hexagonal Ba₃AlN₃ [P6₃/m], substitutional Sn impurity at the Al site (Sn_Al), sublattice concentration 1/6 / PBEsol+D3(BJ) / calculated largest spacing between adjacent energy levels near the Fermi level 0.212 eV / calculated energy separation between the highest filled and lowest empty states 0.000 eV
FeSi2 [Cmce], Tl substituting for Si (site 1 of 2), 1 in 16 / r2SCAN meta-GGA / calculated largest spacing between adjacent energy levels near the Fermi level 0.508 eV / calculated energy separation between the highest filled and lowest empty states 0.000 eV [measured: undoped FeSi2 (beta (orthorhombic), Cmce): band gap 0.81 eV (single crystal, 4 K, optical transmission)]